First-principles data

| formula | space group | case | functional | remark | result | experiment |
|---|---|---|---|---|---|---|
| intermetallic Nb2W3Mo4 (01-12) | P-3m1, No. 164 | - | r2SCAN | - | workfunction 3.86 eV | - |
| intermetallic MnPd8 | C2/m, No. 12 | - | r2SCAN | - | site magnetic moment (max.) 4.18 μB; magnetisation μ0M 0.58 T; magnitude of the spin polarisation P at the Fermi energy 39 %; E(lowest non-FM order) − E(FM) 36 meV per magnetic atom | - |
| MnPd4H | C222 | (010) surface | r2SCAN | - | workfunction 4.93 eV | - |
| YZrO2N | Ibca | - | r2SCAN | - | B0 176 GPa | - |
| Ni5O8 (nickel oxide) | R-3m, No. 166 | (01-15) slab | r²SCAN+U | may be polar | surface energy per unit area 1.20 J/m² | - |
| tungsten dinitride | Cm, No. 8 | - | r2SCAN | - | mean atomic volume 11.8 Å3/atom | WN2 (R-3m): volume 13.18 Å³/atom (diffraction) |
| YNb3O6 (yttrium niobium oxide) | Immm, No. 71 | - | r2SCAN | - | B0 193 GPa | - |
| LaAuS (lanthanum gold sulfide) | R-3m, No. 166 | - | r²SCAN+rVV10 | - | mean atomic volume 25.6 Å3/atom | - |
| Co2Ni4Ge3 | Pnma | - | r2SCAN | - | site magnetic moment (max.) 1.47 μB; magnetisation μ0M 0.00 T; magnitude of the spin polarisation P at the Fermi energy 0.00 %; E(lowest non-FM order) − E(FM) -31 meV per magnetic atom | - |
| Li2CuAs (lithium copper arsenide) | F-43m, No. 216 | - | r2SCAN | - | mass density 4.84 g cm⁻³; decomposition energy (negative if stable) 48 meV/atom; cohesive energy (E_coh) 3.02 eV atom⁻¹ | - |
| Cs20P6SI14 | P-3 | - | HSE06 | - | calculated band-gap energy 1.42 eV | - |
| Ca3YTe4 | C2/m | - | HSE06 | - | calculated band-gap energy 0.00 eV | - |
| NiZrSnO6 (nickel zirconium tin oxide) | Pna21, No. 33 | - | r²SCAN+U+rVV10 | - | mass density 6.36 g cm⁻³; decomposition energy (negative if stable) 154 meV/atom | - |
| Ca2VO4F | C2/c, No. 15 | - | r2SCAN | - | total magnetic moment per atom 0.00 μ_B/atom | - |
| Y2MoO5(O2) | Cc, No. 9 | - | r²SCAN+rVV10 | - | mean atomic volume 12.5 Å3/atom | - |
| Sr3BiMnFeTa2O12 | Cc | - | r2SCAN | - | B0 125 GPa | - |